Computed values

With DFT-LDA, we obtain for CaIn in Pm$\bar{3}$m an incompressibility of 43 GPa.
With DFT-LDA, we obtain for Bi$_2$SeTe$_2$ in R3m an incompressibility of 45 GPa. Experimentally, Bi2SeTe2 (alloy, R-3m) has a bulk modulus of 38.3 GPa (synchrotron powder diffraction).
With DFT-LDA, we obtain for Zn$_4$Se$_3$Te in Pmm2 an incompressibility of 67 GPa.
Calculations on FeCoPtNi in Pmmm with DFT (PBE) yield an incompressibility of 206 GPa.
Calculations on GaAl$_3$As$_2$Sb$_2$ in P3m1 with SevenNet-0 (machine-learned potential) yield an incompressibility of 52 GPa.
With MACE-MPA-0 (machine-learned potential), we obtain for Heusler Ru$_2$MnSn (remark: not the ground state) an incompressibility of 206 GPa.
Calculations on Ga$_2$TeSe in P$\bar{6}$m2 with PBE+D3(BJ) yield an incompressibility of 29 GPa.
With RPBE, we obtain for corundum-type In$_2$O$_3$ an incompressibility of 132 GPa. Measurements on In2O3 (R-3c) find a bulk modulus of 215.1 GPa (hexagonal).
With r2SCAN meta-GGA, we obtain for cubic CsSnCl$_3$ in Pm$\bar{3}$m an incompressibility of 26 GPa.
With DFT (PBEsol), we obtain for rhombohedral BaTiO3 in R3m an incompressibility of 124 GPa. In the lab, it shows a bulk modulus of 124 GPa (rhombohedral perovskite, 175 K, high-pressure neutron powder diffraction).
With PET-MAD-S 1.6 (machine-learned potential), we obtain for TaHf$_3$Si$_3$Ge in Pm an incompressibility of 154 GPa.
Calculations on W2MoO9 in Cmmm with SevenNet-l3i5 (machine-learned potential) yield an incompressibility of 157 GPa.
Calculations on TiNbCN in P4/mmm with PET-OMat-S (machine-learned potential) yield an incompressibility of 287 GPa.
Calculations on AlGa$_5$N$_6$ in Cm with PET-OMAD-S (machine-learned potential) yield an incompressibility of 185 GPa.
Calculations on YTe in F$\bar{4}$3m with PET-OMAD-S (machine-learned potential) yield an incompressibility of 39 GPa. Experiment gives YTe (phase not stated) a bulk modulus of 67 GPa.
Calculations on NaLiMn$_2$O$_4$ in P2/m with MACE-MPA-0 (machine-learned potential) yield an incompressibility of 104 GPa.
Calculations on CeCuSnH in P-3m1 with DFT (PBE) yield an incompressibility of 76 GPa.
With MACE-MPA-0 (machine-learned potential), we obtain for PtCu$_5$ in P$\bar{3}$m1 an incompressibility of 153 GPa.
Calculations on NbAs$_2$ in I4/mmm with MACE-MPA-0 (machine-learned potential) yield an incompressibility of 171 GPa.
With DFT (PBEsol), we obtain for Mg$_4$CdO$_5$ in Immm an incompressibility of 155 GPa.
Calculations on Al$_4$P$_3$As in Amm2 with MACE-MPA-0+D3(BJ) (machine-learned potential) yield an incompressibility of 100 GPa.
With PET-OMat-S (machine-learned potential), we obtain for Ba in I4/mmm an incompressibility of 8 GPa. When Ba (bcc, Im-3m) is measured, the bulk modulus is 9.6 GPa.
Calculations on rock-salt ZrN in Fm-3m with BLYP yield an incompressibility of 232 GPa. As measured, it has a bulk modulus of 216 GPa (single crystal, from measured single-crystal elastic constants).
With PET-MAD-S 1.6 (machine-learned potential), we obtain for Ba$_2$PdH$_6$ in Cmce an incompressibility of 33 GPa.